Computed values

Q: What does HSE06 hybrid DFT give for NiZnGe₂O₆ (C2/c)?
A: The calculated minimum direct band gap is 3.77 eV, the ρ is 5.47 g/cm³ and the decomposition energy (negative if stable) is 43 meV per atom.

Task: estimate the HSE06 hybrid DFT result for Zn₂Ge₂SbP₃ (C2).
Answer: calculated minimum direct band gap 1.42 eV

Task: estimate the HSE06 hybrid DFT result for ZnZrNb2O8 (P2).
Answer: calculated minimum direct band gap 4.92 eV

Q: What does r2SCAN meta-GGA give for BaAl2Ti2O8 (C2/c)?
A: The calculated minimum direct band gap is 5.00 eV.

Q: What does HSE06 hybrid DFT give for La3NbO4Br6 (P63/m)?
A: The calculated minimum direct band gap is 3.45 eV.

As measured, NaAsS2 (P21/c) has a band gap of 2.23 eV.
Q: What does HSE06 hybrid DFT give for NaAsS₂ (P2₁/c)?
A: The calculated minimum direct band gap is 1.93 eV.

Q: What does HSE06 hybrid DFT give for VZrO₄ (P2/c)?
A: The calculated minimum direct band gap is 3.02 eV and the calculated band gap with SOC is 2.93 eV.

Task: estimate the r²SCAN+rVV10 result for Pb₄Se₃S (P4/mmm).
Answer: calculated minimum direct band gap 0.51 eV